GeNbCSn (Pmm2)
functional: DFT (PBE)
V/N: 21 Å³ per atom

monoclinic ordered Zr<sub>0.5</sub>Ti<sub>0.5</sub>SeTe (P2/m, monoclinic), -0.8% (001) biaxial strain
functional: PBE+D3(BJ)
V/N: 24 Å³ per atom

trigonal Hf<sub>2</sub>TiSe<sub>4</sub>Te<sub>2</sub> (P3m1, trigonal)
functional: rev-vdW-DF2
V/N: 26 Å³ per atom

tetragonal WSi<sub>2</sub> (I4/mmm, tetragonal)
functional: DFT (r2SCAN)
V/N: 13 Å³ per atom
observed: volume 13.48 Å³/atom (diffraction)

mawbyite (H<sub>2</sub>PbFe<sub>2</sub>As<sub>2</sub>O<sub>10</sub>), -2% (100) biaxial strain
functional: PET-OMat-S (machine-learned potential)
V/N: 12 Å³ per atom
observed: unstrained H2PbFe2As2O10 (C2/m): volume 11.50 Å³/atom (diffraction)

alpha-Al
functional: revPBE
V/N: 17 Å³ per atom
observed: volume 16.60 Å³/atom (diffraction)

orthorhombic ZnSiO<sub>3</sub> (Ibam, orthorhombic)
functional: MACE-MPA-0 (machine-learned potential)
V/N: 15 Å³ per atom
observed: ZnSiO3 (C2/c): volume 11.05 Å³/atom (diffraction)

CuAu-ordered CuInSe<sub>2</sub>, -1% (001) biaxial strain
functional: PBEsol+D3
V/N: 24 Å³ per atom
observed: unstrained CuInSe2 (I-42d): volume 24.29 Å³/atom (diffraction)